Formula; Symmetry; Case; lab value; Functional; Remark; Result
Fe₂ZnSi; P4/mmm, no. 123; +3% axial strain in the [001] direction; -; GGA-PBEsol; -; "cell parameter a 2.737 Å; unit cell dimension c 5.915 Å; crystallographic density D_x 7.689 g/cc; mean NN distance 2.391 Å; minimum distance from Zn to its nearest neighbors 2.535 Å; largest Zn–ligand distance in the first coordination shell 2.958 Å"
ZrHg₂Sb; I4̄m2, no. 119; -2.4% (001) biaxial strain, out-of-plane dimension fixed; -; HSE; -; "average DOS within approximately ±0.2 eV of the Fermi level 0.343 states/eV per atom; average v_F 6.199 10⁵ m/s; strain-induced change in total energy 19.28 meV/atom; mean in-plane stress σ_∥ (positive = tensile) -6.035 GPa"
Pd5Au2Cu; I4/mmm; +0.75% uniaxial strain along [100]; -; r²SCAN; -; average volume per atom 15.3 Å^3/atom
CdInAsTe; R3m; -; -; LDA; -; average volume per atom 29.8 Å^3/atom
AlB2-type niobium diboride; P6/mmm, no. 191; ε_biax = +3.6% in the (101̄0) plane; unstrained NbB2 (P6/mmm): band gap = 0 eV (a metal, no gap); HSE12s; -; computed electronic band gap 0.00 eV
Ru₂CuNiAl₄; P4mm, no. 99; -; -; r²SCAN+rVV10; -; E_f -0.61 eV per atom
NpPt; Cmcm, no. 63; -; -; GGA-PBEsol; -; largest Pt–ligand distance in the first coordination shell 3.066 Å
Ti₅Te₆Se₂; C2/m, no. 12; -; -; GGA-PBEsol; -; mean first-shell distance ⟨R⟩ for the Ti site 2.766 Å
Mg₂AlBiO₆; R3, no. 146; -; -; HSE; -; CBM effective mass 0.43 m₀
Rb2CdSi; Cmcm; -; -; r²SCAN; -; computed electronic band gap 0.39 eV
AgAu₂InSn₂; P4̄m2, no. 115; -; -; GGA-PBEsol; -; incompressibility 83 GPa
V2Ru4ZnSi; P4/nmm; +4.5% biaxial strain in the (100) plane; -; r²SCAN; -; "average DOS within approximately ±0.4 eV of the Fermi level 0.356 states/eV per atom; mean in-plane stress σ_∥ (positive = tensile) 15.95 GPa"
MgCdS2; P4/mmm; -; -; HSE; -; "cell parameter a 3.778 Å; unit cell dimension c 5.348 Å; crystallographic density D_x 4.368 g/cc; mean NN distance 2.672 Å; minimum distance from Mg to its nearest neighbors 2.672 Å; largest Mg–ligand distance in the first coordination shell 2.674 Å"
Zr4ZnCd; P4/nmm; -; -; TM; doubtful: it includes the strain energy of another functional's geometry; E_f -0.14 eV per atom
Cr₄AgZnO₈; F4̄3m, no. 216; -; -; r²SCAN+rVV10; -; "average DOS within approximately ±0.4 eV of the Fermi level 0.313 states/eV per atom; spin polarisation near the Fermi level 99.62 %"
Ge₆Se₅Te; C2/m, no. 12; -; -; r²SCAN; -; E_f -0.11 eV per atom
Ti₂W₃O₁₂; Pbcn, no. 60; at the lattice parameters of In₂W₃O₁₂; -; r²SCAN; -; magnetic moment 0.12 Bohr magnetons per atom
orthorhombic copper germanate; -; under +1.5% shear between [001] and [100]; -; HSE06+D3(BJ); -; largest on-site spin moment 0.754 μB
YAB (YAl₃B₄O₁₂); R32, no. 155; pressure: 8 GPa; YAl3B4O12 (R32) at ambient pressure: optical gap = 7.5 eV (ultraviolet transmission cutoff); HLE17; -; computed minimum direct band gap 6.400 eV
chalcopyrite silver aluminum sulfide; I4̄2d, no. 122; ε_biax = -1% in the (100) plane; -; PET-OMat-S+D3(BJ) (machine-learned potential); -; "strain-induced change in total energy 0.794 meV/atom; mean in-plane stress σ_∥ (positive = tensile) -0.618 GPa"
rocksalt mercury selenide; Fm3̄m, no. 225; pressure: 3 GPa; -; mBEEF; -; "average DOS within approximately ±0.2 eV of the Fermi level 0.495 states/eV per atom; average v_F 6.721 10⁵ m/s"
Nb₁₂WO₃₃; C2, no. 5; +1% (100) biaxial strain, out-of-plane dimension fixed; -; HSE; -; computed electronic band gap 3.45 eV
NbCo₂Ag; Fm3̄m, no. 225; -; -; WC; -; "average DOS within approximately ±0.2 eV of the Fermi level 0.465 states/eV per atom; average v_F 3.256 10⁵ m/s"
SnBr₂ (tin(II) bromide); Pnma, no. 62; -1.5% axial strain in the [001] direction; unstrained SnBr2 (Pnma): band gap = 3.5 eV (single crystal, 300 K, optical absorption); GW (G0W0@r²SCAN); -; computed minimum direct band gap 3.622 eV